1. KAgTe (P-6m2): DFT-r2SCAN energy of formation -0.75 eV per atom
2. Sc6InGa2S3 (C2/m): DFT-PBEsol (remark: without LO-TO splitting) top optical phonon 377 cm⁻¹
3. Na3Sc2AlSb3H3 (R3): PET-MAD-S 1.6+D3(BJ) (machine-learned potential) lowest optical phonon at the zone centre (negative if imaginary) 27.40 cm⁻¹
4. NaLiSn2Cl6 (R3): DFT-PBEsol hole mass (harmonic mean over directions) 1.649 m_e, shear modulus (Hill average) 4.88 GPa, Young's modulus (Hill average) 13.29 GPa, elastic constant C11 24.44 GPa, elastic constant C12 17.45 GPa
5. YHfCu4 (P4/mmm): WC density of states within about 0.2 eV of the Fermi level 0.442 states/eV per atom
6. Ge6SiC (P3m1): optB88-vdW theoretical band gap 0.00 eV
7. LiC2O2 (C2/m), ε_biax = +2% in the (010) plane: DFT-r2SCAN lowest optical phonon at the zone centre (negative if imaginary) 89.97 cm⁻¹
8. Sc3AlN4 (Pm-3m): LC-ωPBE theoretical band gap 6.33 eV
9. MgYZn4 (Immm): DFT-r2SCAN lowest optical phonon at the zone centre (negative if imaginary) -71.47 cm⁻¹
10. CsRbCa2Sb2 (P4mm): PET-MAD-S 1.6 (machine-learned potential) shear modulus (Hill average) 10.66 GPa, Young's modulus (Hill average) 26.74 GPa, elastic constant C11 40.26 GPa, elastic constant C12 3.46 GPa, elastic constant C13 12.44 GPa, elastic constant C33 26.71 GPa
11. L12 TaCo3 (Pm-3m), ε_biax = +1.6% in the (111) plane: PET-MAD-S 1.6 (machine-learned potential) lowest optical phonon at the zone centre (negative if imaginary) 166.6 cm⁻¹
12. Zr2WNi (P4/mmm): SevenNet-l3i5 (machine-learned potential) bulk modulus 161 GPa
13. Mo3GeSi2 (P4/mmm): DFT-r2SCAN density 8.075 g/cm³, mean distance to the nearest neighbour 2.634 Å, lattice constant a 3.054 Å, lattice constant c 9.188 Å, mean distance from the Mo site to its first shell of neighbours 2.789 Å
14. Hf2TaVC4 (I4/mmm): DFT-PBEsol volume 11.1 Å³ per atom
15. KRb2Cu3P2 (R-3m): PET-OMAD-S (machine-learned potential) lowest optical phonon at the zone centre (negative if imaginary) 46.47 cm⁻¹
16. LaBiAl2O6 (R3): r²SCAN+D4 volume 10.9 Å³ per atom
17. Pt3TeS5 (Cm), -3% uniaxial strain along [010]: BEEF-vdW volume 22.5 Å³ per atom
18. AlB2As3 (I-4m2), at 10 GPa: DFT-HSE06 theoretical smallest direct gap 1.341 eV
19. MgInAlO4 (R3m), +1% uniaxial strain parallel to [0001]: PBEsol0 theoretical smallest direct gap 5.110 eV
20. Zn2HgPI3 (Pm): DFT (LDA) mean electron mass 0.18 electron masses
21. Mo2CoPt5 (Amm2): DFT-r2SCAN volume 14.8 Å³ per atom
22. LaCuNiGe2 (I-4m2), in the LaCuAuGe2 lattice: MVS density of states within about 0.2 eV of the Fermi level 0.501 states/eV per atom
23. Pd, ε_biax = +0.75% in the (111) plane: PET-MAD-S 1.6 (machine-learned potential) volume 15.0 Å³ per atom [measured: unstrained Pd (Fm-3m): volume 14.75 Å³/atom (diffraction)]
24. Zn4Sn2TeSe5 (C2/m): DFT-HSE06 energy of formation -0.44 eV per atom